Calculated properties

LAK predicts that the V_Al× defect in aluminum nitride (36-atom cell, Al-rich) (remark: doubtful: it includes the strain energy of another functional's geometry) has an E_form of 9.27 eV.
PBEsol gives ordered GaSb0.25As0.75 in P-43m a S-wave velocity of the polycrystalline material of 2.643 km s⁻¹ and an elastic Debye temperature θ_D of 301.6 K.
PBE+D3(BJ) predicts that a sheet of indium monotelluride in R3m (2 layers) has a calculated lowest direct band-gap energy E_dir of 1.040 eV. In the lab, InTe (P63/mmc) shows a band gap of 1.8 eV (film, 2 layers, scanning tunnelling spectroscopy).
PBE+D3(BJ) predicts that a sheet of tin magnesium oxide Sn3MgO4 in Amm2 (2 layers) (remark: doubtful) has an electron affinity χ of 2.69 eV.
PET-OMAD-S (machine-learned potential) predicts that the V_Sb× defect (next to 3 Al and 1 Ga) in Al5 As4 Ga1 Sb2 in P1 (24-atom cell, from the pure elements) has an E_form of 2.88 eV.
PBEsol predicts that a (110)-oriented surface of B2 ruthenium monosilicide (8.2 Å film) has a vacuum work function of 5.04 eV.
HSE06@PBE predicts that a (010)-oriented surface of aluminum niobate in Cmmm (12.9 Å film) has an ionization potential of 8.24 eV.
PBEsol gives CdZnCl4 in C2/m a calculated bandgap energy of 3.51 eV.
SevenNet-0 (machine-learned potential) predicts that the ruthenium palladium germanide RuPdGe2 in P2_1 has a bulk modulus B of 95 GPa.
revPBE+D3(BJ) predicts that a (0001)-oriented surface of corundum-type indium oxide in R-3c (4.9 Å film) (remark: doubtful: it includes the strain energy of another functional's geometry) has an E_surf of 1.52 J/m^2.
PBE+D3(BJ) predicts that a sheet of lead tin oxide PbSn3O4 in Pmm2 (1 layer) (remark: doubtful) has an electron affinity χ of 2.66 eV.
revPBE+D3(BJ) predicts that the (11-20) surface of CuPt-ordered GaAlAs2 in R3m (6.0 Å film) has an electron affinity χ of 4.83 eV.
PBE gives a neutral Ni vacancy in Co3NiFe4 in Im-3m (32-atom cell) a mean outward relaxation of the nearest neighbours around the defect of -0.117 Å and a largest atomic shift in the host crystal of 0.117 Å.
PBE gives a sheet of cadmium mercury chloride Cd2HgCl6 an electron affinity χ of 4.91 eV.
PET-OMAD-S (machine-learned potential) predicts that the titanium tantalum niobium carbide TiTa2NbC4 in P2/m has a bulk modulus B of 278 GPa.
PBE+rVV10L predicts that 3R-tantalum disulfide in R3m has a density of states within about 0.2 eV of the Fermi energy of 0.739 states/eV per atom and a Fermi velocity averaged over the Fermi surface of 2.711 10⁵ m/s.
HSE06@PBE gives the (11-20) surface of wurtzite GaP in P63mc (7.7 Å film) an ionization potential of 5.97 eV. Experiment gives GaP (F-43m) an ionisation energy of 5.86 eV.
r2SCAN gives the (100) surface of In5P4As in I-4m2 (8.5 Å film) a calculated lowest direct band-gap energy E_dir of 1.397 eV.
optB88-vdW gives the V_O× defect (next to 1 O, 1 Pb and 2 Ru) in lead ruthenium oxide PbRu3O8 in Cmmm (24-atom cell, from the pure elements) an E_form of 2.44 eV.
MACE-MPA-0 (machine-learned potential) predicts that HfZr3O8 in P1 has a bulk modulus B of 191 GPa.
PBEsol gives the As_Si defect (next to 4 Si) in Ge1 Si2 in P3m1 (1 in 16) a cell parameter a of 3.909 Å, a c-axis length of 9.466 Å, an average bond length at the dopant site (4 nearest neighbors) of 2.442 Å and a relative variation of the volume per atom of 0.168 %.
PBE gives a (001)-oriented surface of scandium aluminum nitride Sc2AlN3 in Immm (18.3 Å film) an E_surf of 2.58 J/m^2.
PBE gives Pb substituting for Al in Al in Fm-3m (3.7% Pb) a density of states within about 0.4 eV of the Fermi energy of 0.452 states/eV per atom.
PBEsol gives rosiaite-type strontium metaantimonate a mean electronic dielectric constant ε_∞ of 3.479, a directionally averaged long-wavelength refractive index of 1.865 and a linear birefringence (e-ray index minus o-ray index) of -0.182.